Simulation summary

Q: What does SevenNet-0 (machine-learned potential) give for alpha-cristobalite O2Si (P41212)?
A: The average volume per atom is 15.4 Å^3/atom.
When O2Si (P41212) is measured, the volume is 14.40 Å³/atom (338 K, diffraction).

Q: What does PBE+D3(BJ) give for GaP(110) surface (3.9 Å thick film)?
A: The E_vac − E_CBM is 3.58 eV.
In experiments on it, the electron affinity is 3.74 eV ((110) face, photoemission ionisation energy less the band gap).

Task: estimate the WC result for the (100) surface of AlB2N3 (I-4m2) (4.1 Å film).
Answer: E_vac − E_CBM 5.31 eV

Q: What does PBEsol give for Al substituting for Sc (Al_Sc) in InN3Sc2 (Immm) (1 out of 10)?
A: The substitution energy E_sub is 2.15 eV.

Q: What does r2SCAN give for cubic NiP2(001) surface (Pa-3) (10.8 Å thick film)?
A: The WF is 4.87 eV.

Q: What does r2SCAN give for Al?
A: The average volume per atom is 15.9 Å^3/atom.
Experimentally, it has a volume of 16.41 Å³/atom (diffraction).

Task: estimate the PBE result for neutral interstitial Al (Al_i) in AlN (48-site supercell).
Answer: net magnetic moment of the simulation cell (spin only) 1 μB and largest atomic spin magnetic moment 0.036 μB

Q: What does LDA give for the neutral Ta vacancy (V_Ta) in MoS2Se2Ta (P3m1) (24-site supercell) (remark: doubtful)?
A: The D(E) averaged from about 0.4 eV below to about 0.4 eV above EF is 0.245 states/eV per atom.

Q: What does PBE give for the (101) surface of Mg4SiGe (P4/mmm) (7.2 Å film)?
A: The surface energy is 0.58 J m-2.

Q: What does PBE give for NaLi7O4 (P-43m)?
A: The average volume per atom is 9.1 Å^3/atom.

Task: estimate the PW91 result for Zr substituting for Hf (next to 5 S and 1 Se) in a sheet of Hf3S4Se2 (1 in 9).
Answer: theoretical widest DOS gap near the Fermi level EF 0.779 eV and theoretical energy of the lowest unoccupied state relative to the highest occupied state 0.779 eV

Q: What does PBEsol give for C11b NbSi2(001) surface (I4/mmm) (16.3 Å thick film)?
A: The WF is 4.37 eV.
In experiments on NbSi2 (P6222), the work function is 4.19 eV (298 K).

Task: estimate the PET-OMat-S (machine-learned potential) result for In3Ga5N8 (P3m1).
Answer: stiffness matrix element C44 65.62 GPa, Poisson's ratio (Hill) 0.268 and empirically estimated Vickers hardness 11.85 GPa

Task: estimate the PBE result for the (110) surface of TaP (I41md) (7.0 Å film) (remark: doubtful: it includes the strain energy of another functional's geometry).
Answer: surface energy 2.29 J m-2

Task: estimate the PBEsol result for GeSiW(110) surface (I4mm) (4.6 Å thick film).
Answer: mean nearest-neighbor separation 2.533 Å, distance between the top and bottom atomic planes of the slab 2.905 Å and min. internuclear distance 2.485 Å

Task: estimate the rigid-ion Morse (force field) result for SnSi2GeO8 (P-1).
Answer: G_VRH 137.9 GPa, Hill-averaged Young's modulus 354.3 GPa, frequency of the highest optical mode at Γ in the computed cell 971.2 cm^-1, mixing energy relative to SnGe3O8 and SnSi3O8 in the C2/m structure 5.589 meV per atom, Poisson's ratio (Hill) 0.284 and longitudinal wave velocity of the polycrystalline aggregate 9.126 km s⁻¹

Task: estimate the PBE result for hcp Cu(10-10) surface (8.7 Å thick film).
Answer: WF 4.61 eV
In the lab, Cu (Fm-3m) shows a work function of 4.7 eV (approximate value, photoelectric).

Task: estimate the r2SCAN+D3(BJ) result for a sheet of 2H-SnS2 (P-3m1) (3 layers).
Answer: E_vac − E_CBM 5.19 eV
In the lab, SnS2 (P-3m1) shows an electron affinity of 4.24 eV.

Q: What does PBEsol give for Hf2N3Ti (C2/m)?
A: The unit-cell parameter a is 5.411 Å, the unit-cell edge length b is 9.362 Å, the cell length c is 3.128 Å, the ρ_calc is 11.47 g cm⁻³, the mean nearest-neighbor separation is 2.194 Å and the avg. distance from Ti to its 6 NNs is 2.199 Å.

Task: estimate the PBE result for D019 Ni3Sn(0001) surface (10.5 Å thick film) (remark: doubtful: it includes the strain energy of another functional's geometry).
Answer: surface energy 1.31 J m-2

Task: estimate the r2SCAN result for the neutral As vacancy (V_As) (next to 1 Ga and 3 In) in As3Ga2In (Cm) (biaxially strained by +0.8% in the (10-10) plane ({211} in cubic notation), cell of 24 atoms, elemental reference states) (remark: doubtful: it includes the strain energy of another functional's geometry).
Answer: formation enthalpy 2.44 eV

Task: estimate the PBE+D3(BJ) result for Al2Ba3Si2(100) surface (Immm) (10.6 Å thick film).
Answer: D(E) averaged from about 0.2 eV below to about 0.2 eV above EF 0.923 states/eV per atom

Q: What does HSE06@PBE give for cubic F2Sr(111) surface (Fm-3m) (16.6 Å thick film)?
A: The theoretical Eg^dir is 8.513 eV.

Q: What does PBEsol give for the (110) surface of C11b Cr2Al (I4/mmm) (8.3 Å film) (remark: doubtful)?
A: The D(E) averaged from about 0.2 eV below to about 0.2 eV above EF is 0.730 states/eV per atom.

Task: estimate the r2SCAN result for Nb substituting for Ta (Nb_Ta) in C2ScTa (R-3m) (1 out of 7).
Answer: D(E) averaged from about 0.4 eV below to about 0.4 eV above EF 0.139 states/eV per atom

Task: estimate the LDA result for Mn substituting for Ni (Mn_Ni) in rammelsbergite (As2Ni) (Pnnm) (25% Mn doping).
Answer: D(E) averaged from about 0.4 eV below to about 0.4 eV above EF 0.347 states/eV per atom

Task: estimate the r2SCAN result for the (11-20) surface of Sn3CGe2 (P3m1) (8.1 Å film).
Answer: surface energy 0.62 J m-2

Q: What does PBE give for a neutral Al antisite on the Ga site (Al_Ga) (site 3 of 3) in AlGa3O6 (Cm) (30-site supercell)?
A: The theoretical widest DOS gap near the Fermi level EF is 2.845 eV and the theoretical energy of the lowest unoccupied state relative to the highest occupied state is 2.845 eV.
In experiments on Al0.5Ga1.5O3 (alloy, monoclinic beta, C2/m), the band gap is 5.15 eV (film, XPS energy loss onset).

Task: estimate the HSEsol result for an atomically thin sheet of BiSbSeTe2 (remark: doubtful).
Answer: E_vac − E_CBM 4.87 eV

Q: What does optB88-vdW give for C substituting for N (C_N) (next to 6 Hf) in Hf3N4Zr (Pm-3m) (12.5% C doping)?
A: The D(E) averaged from about 0.4 eV below to about 0.4 eV above EF is 0.295 states/eV per atom.

Task: estimate the PBEsol result for neutral interstitial Si (Si_i) in GeSi4 (R3m) (40-site supercell).
Answer: largest displacement magnitude among host-lattice atoms 0.208 Å

Task: estimate the TPSS result for a neutral Ge antisite on the Si site (Ge_Si) (4-fold site) in GeN4Si2 (Imma) (28-atom supercell, referenced to the pure elements) (remark: doubtful: it includes the strain energy of another functional's geometry).
Answer: formation enthalpy 2.08 eV